Calculated properties

formula; symmetry; measured; method; result
Pb3B3O10N; Pnma; a = 10.348, b = 7.891, c = 11.212 Å (293 K, diffraction, on the paper's own axes); r2SCAN+D3; "cell parameter a 10.305 angstrom; b 7.935 angstrom; length of lattice vector c 11.094 angstrom"
B2 IrY; -; a = 3.4 Å (diffraction); rVV10; cell parameter a 3.459 angstrom
Nb5Ge3; I4/mcm; a = 10.146, c = 5.136 Å (W5Si3 type); r2SCAN+D4; "cell parameter a 10.171 angstrom; length of lattice vector c 5.126 angstrom"
orthoferrite FeTbO3; -; a = 5.598, b = 7.642, c = 5.329 Å (powder XRD, on the paper's own axes); r2SCAN; "cell parameter a 5.610 angstrom; b 7.609 angstrom; length of lattice vector c 5.281 angstrom"
TiEuO3; Pm-3m; a = 3.89 Å (cubic perovskite); HSEsol; cell parameter a 3.862 angstrom
ReB4; P63/mmc; a = 2.93, c = 10.815 Å (hexagonal, puckered boron layers linked by B2 dumbbells, 300 K, synchrotron powder XRD); PBEsol; "cell parameter a 2.915 angstrom; length of lattice vector c 10.783 angstrom"
RhCeAs; Pnma; a = 7.535, b = 4.308, c = 7.365 Å (on the paper's own axes); r2SCAN+D3; "cell parameter a 7.568 angstrom; b 4.398 angstrom; length of lattice vector c 7.144 angstrom"
B2 OsTi; Pm-3m; a = 3.081 Å (B2); r2SCAN; cell parameter a 3.080 angstrom
W2BiErO9; Pnma; a = 32.112, b = 5.64, c = 3.958 Å (293 K, diffraction, on the paper's own axes); optB88-vdW; "cell parameter a 32.101 angstrom; b 5.669 angstrom; length of lattice vector c 3.940 angstrom"
Pb3BiP3O12; Cc; -; PBE; "cell parameter a 10.591 angstrom; b 14.955 angstrom; length of lattice vector c 9.157 angstrom; unit cell parameter beta 125.28 degrees"
GaTiCo2; Fm-3m; a = 5.85 Å (Heusler); r2SCAN0; cell parameter a 5.891 angstrom
pyrite-type MnTe2; Pa-3; a = 6.94 Å (cP12); vdW-DF3-opt2; cell parameter a 6.500 angstrom
V4KO10; Cmcm; a = 3.678, b = 11.612, c = 18.633 Å (diffraction, on the paper's own axes); revPBE+D3; "cell parameter a 3.669 angstrom; b 11.447 angstrom; length of lattice vector c 19.119 angstrom"
LaOBr; P4/nmm; a = 4.162, c = 7.381 Å (tetragonal layered, powder XRD); PBE0; "cell parameter a 4.082 angstrom; length of lattice vector c 8.374 angstrom"
SrNa2GeS4; R3c; a = 23.543, c = 6.946 Å (296 K, diffraction); vdW-DF-cx; "cell parameter a 23.540 angstrom; length of lattice vector c 6.926 angstrom"
AgHf; P4/nmm; -; revTPSS; "cell parameter a 3.396 angstrom; length of lattice vector c 6.532 angstrom"